cassiterite (SnO2), (100) biaxial strain, ε = -2.25% by DFT-r2SCAN → mean atomic volume 12 Å³/atom [experimental value: unstrained SnO2 (P42/mnm): volume = 11.91 Å³/atom (diffraction)]